Calculated properties

When cubic perovskite MgCsF3 (fixed RbMgF3 cell) is calculated with PBE+D3(BJ), the conduction-band effective mass is 0.43 m_0. In the lab, Pr (P63/mmc) shows a volume of 34.51 Å³/atom (diffraction). We ran DFT-PBEsol on Pr (space group Fm-3m) and found that its mean atomic volume is 23 Å^3/atom. We ran DFT-PBEsol on InGaO3 (space group C2/m) and found that its unit-cell edge length a is 11.23 Å, its cell length b is 3.151 Å, its cell parameter along the c axis is 6.758 Å, its mass density is 6.667 g cm⁻³, its average nearest-neighbour interatomic distance is 1.972 Å and its angle β between the conventional lattice vectors a and c is 104.3 deg. When ordered ScGa0.5Al0.5O3 (space group P-6m2) (-1.2% [11-20] uniaxial strain) is calculated with DFT-PBEsol, the mean atomic volume is 11 Å^3/atom. We ran DFT-PBE on WSiC2 (space group P3m1) (-1.2% biaxial strain in the (10-10) plane) and found that its density of states N(E) averaged over approximately EF ± 0.2 eV is 0.354 states/eV per atom, its strain energy is 5.182 meV atom⁻¹ and its mean in-plane stress (negative in compression) is -5.902 GPa. When unstrained Tl2SnCl6 (Fm-3m) is measured, the volume is 27.53 Å³/atom (diffraction). We ran DFT-r2SCAN on thallium tin chloride (Tl2SnCl6) (space group Fm-3m) (+1.6% isotropic strain within the (110) plane) and found that its mean atomic volume is 29 Å^3/atom. We ran DFT-PBEsol on a two-dimensional crystal of TiPO3 (remark: doubtful) and found that its electronic density of states at the Fermi level N(EF) is 0.323 states/eV per atom, its spin polarization around the Fermi energy is -66.02 % and its maximum site-projected spin moment is 0.596 μB. When potassium scandium titanium oxide (KScTi2O6) (space group Pmm2) is calculated with SevenNet-0 (machine-learned potential) (remark: without LO-TO splitting), the maximum zone-center phonon frequency (no LO-TO splitting) is 767 cm⁻¹. We ran PET-OMAD-S (machine-learned potential) on sodium niobium oxide (NaNbO3) (space group R3m) (remark: doubtful: the cell is unstable against strain in DFT) and found that its elastic stiffness coefficient c11 is 232.0 GPa, its elastic stiffness coefficient c12 is 112.8 GPa, its elastic stiffness coefficient c13 is 97.39 GPa, its elastic stiffness coefficient c33 is 214.1 GPa and its elastic stiffness coefficient c44 is 1.99 GPa. When cesium manganese fluoride (CsMnF3) (space group Pm-3m) (fixed CsTiF3 cell) is calculated with DFT-PBEsol, the average nearest-neighbour interatomic distance is 2.309 Å and the average of the 6 shortest interatomic distances from the Mn site is 2.133 Å. When lithium nickel zirconium oxide (Li2NiZrO4) (space group C2/m) (-1.6% [010] uniaxial strain) is calculated with DFT-PBE, the magnetic moment per atom is 0.2 Bohr magnetons per atom. When ordered GaAl0.5In0.5Se3 (space group Cm) is calculated with DFT-PBE, the average distance from the Se site to its first coordination shell is 2.559 Å. We ran SevenNet-0 (machine-learned potential) on Ta3VC4 (space group C2/m) (R-3m order) and found that its energy relative to the P21/m ordering is -6.881 meV atom⁻¹. We ran DFT-PBEsol on a two-dimensional crystal of ordered PbS0.5Se0.5 (uniaxially strained in-plane by -1%, normal to a shortest lattice vector) (remark: doubtful) and found that its ionization potential (IP) is 4.2 eV. Measurements on Rh5B4 (hexagonal, P63/mmc) at ambient pressure find a = 3.306, c = 20.394 Å and a density of 9.6 g/cm³ (theoretical density). We ran DFT-r2SCAN on rhodium boride (Rh5B4) (space group P63/mmc) (at 15 GPa) and found that its unit-cell edge length a is 3.282 Å, its cell parameter along the c axis is 19.80 Å, its mass density is 10.03 g cm⁻³, its average nearest-neighbour interatomic distance is 2.098 Å, its distance from rhodium to the closest atom in its first coordination shell is 2.050 Å and its longest Rh bond length in the first coordination shell is 2.247 Å. When HfZrTi2Ge4Si4 (space group C222) (+0.75% uniaxial strain along [010]) is calculated with LAK, the calculated band gap is 0.0 eV. We ran PET-OMat-S (machine-learned potential) on Hg3S2Se (space group P31m) and found that its elastic stiffness coefficient c44 is 13.29 GPa, its polycrystalline Poisson's ratio ν (Hill average) is 0.351, its speed of sound (longitudinal, polycrystalline) is 2.999 km s⁻¹, its speed of sound (shear waves, polycrystal) is 1.439 km s⁻¹ and its Debye characteristic temperature from elastic data is 158.1 K. When Y2NAs (space group P3m1) is calculated with DFT-PBEsol, the conduction-band effective mass is 0.30 m_0. When CaH2GeO4 (space group I-42d) (at 3 GPa) is calculated with DFT-r2SCAN (remark: doubtful: two programs disagree under PBEsol), the distance from germanium to the closest atom in its first coordination shell is 1.756 Å and the longest Ge bond length in the first coordination shell is 1.756 Å. When cubic TiSrO3 (-1.5% [001] uniaxial strain) is calculated with rigid-ion Morse (force field), the lowest Γ-point phonon frequency excluding acoustic modes (imaginary reported as negative) is 170.6 cm⁻¹. We ran DFT-PBEsol on MoSeTe (space group R3m) (remark: doubtful: it includes the strain energy of another functional's geometry) and found that its E_f is -0.4 eV/atom. We ran AM05 on Nb8C3N5 (space group Amm2) (+0.75% [010] uniaxial strain) and found that its density of states N(E) averaged over approximately EF ± 0.4 eV is 0.427 states/eV per atom. We ran RPBE on TiGe2 (space group Immm) (on the lattice of TiSi2) and found that its electronic density of states at the Fermi level N(EF) is 0.479 states/eV per atom and its mean carrier speed at the Fermi energy is 6.339 10⁵ m/s. When intermetallic SnBi (space group Fm-3m) is calculated with DFT (LDA), the mean atomic volume is 30 Å^3/atom. When Cr3CN2 (space group Immm) is calculated with PET-OMat-S (machine-learned potential), the lowest Γ-point phonon frequency excluding acoustic modes (imaginary reported as negative) is 41.47 cm⁻¹. We ran rev-vdW-DF2 on iron tantalum selenide (FeTaSe4) (space group P-6m2) and found that its magnetic moment per atom is 0.3 Bohr magnetons per atom. When Ru2GeSi (space group P21) (at 1.5 GPa) is calculated with DFT-PBEsol, the longest Si bond length in the first coordination shell is 2.987 Å and the (V − V0)/V0 is -0.681 %. When lanthanum indium antimonide (LaInSb) (space group I41md) is calculated with DFT-r2SCAN, the calculated band gap is 0.0 eV. When tantalum vanadium carbide (TaVC2) (space group P-6m2) (+2% [0001] uniaxial strain, lateral dimensions fixed) is calculated with MS2 (remark: doubtful), the mean carrier speed at the Fermi energy is 3.329 10⁵ m/s. We ran rev-vdW-DF2 on vanadium tin platinum selenide (VSnPtSe6) (space group P3m1) (+1% isotropic strain within the (0001) plane) and found that its mean atomic volume is 23 Å^3/atom. When Te2MoO9 (space group Cmmm) is calculated with SevenNet-0 (machine-learned potential), the compression modulus is 134 GPa. We ran DFT-PBEsol on TiWO5 (space group Amm2) (-1.2% biaxial strain in the (001) plane) and found that its mean atomic volume is 13 Å^3/atom.